r²SCAN run on orthorhombic Al₂CdCsAs₃ (102) surface in Ama2 finished: surface energy γ = 0.43 J m⁻²
r²SCAN+U+rVV10 run on monoclinic cobalt(II,III) oxide in C2/m finished: volume per atom = 10.3 Å³ per atom; vs experiment: Co3O4 (Fd-3m): volume 9.43 Å³/atom (296 K, diffraction)
r²SCAN run on monoclinic Hf₂₀Zn₁₉N₄₀ in Cm finished: net magnetic moment μ = 0.00 Bohr magnetons per atom
r²SCAN+D4 run on Ge3Sb2Se6 in C2/m finished: mass per unit volume = 5.41 g/cm^3, signed distance to the hull of all other phases (positive above) = 36 meV per atom
r²SCAN+rVV10 run on rhombohedral Pd₂Te₇ in R-3 finished: rigidity modulus = 25 GPa, E-modulus = 67 GPa
r²SCAN+U run on Sr3Ca2V3O13 in P21/m finished: volume per atom = 14.7 Å³ per atom
HSE run on trigonal Mg₂SrCl₆ in P-31m finished: calculated smallest direct gap = 6.87 eV
r²SCAN+rVV10 run on PbNd3Sb4Se4S8 in P1 finished: mass per unit volume = 5.65 g/cm^3, signed distance to the hull of all other phases (positive above) = 73 meV per atom, density of states at the Fermi level = 0.20 per eV per atom
DD-RSH-CAM with spin-orbit coupling run on rhombohedral thallium arsenic selenide in R3m finished: calculated bandgap difference (lowest direct − fundamental, DD-RSH-CAM) = 0.00 eV
HSE run on monoclinic Sn₂RaO₅ in C2/c finished: net magnetic moment μ = 0.00 Bohr magnetons per atom
HSE run on orthorhombic InBiTe in Pnma finished: calculated smallest direct gap = 0.96 eV
r²SCAN+D4 run on Li4(C6H4BO3)(C6H4O3N)3·4H2O in P1 finished: heat of formation = -0.57 eV atom⁻¹
r²SCAN run on tetragonal Ba₄As₂Te (211) surface in I-42d (remark: perhaps lowered by a distortion) finished: surface energy γ = 0.52 J m⁻²
r²SCAN run on cubic AlOsFeV in F-43m finished: heat of formation = -0.41 eV atom⁻¹
r²SCAN run on BeTe in P63mc finished: rigidity modulus = 43 GPa, E-modulus = 103 GPa
r²SCAN+D4 run on V2O5 in C2/m finished: volume per atom = 13.1 Å³ per atom; vs experiment: V2O5 (Pmmn): volume 12.80 Å³/atom (292 K, diffraction)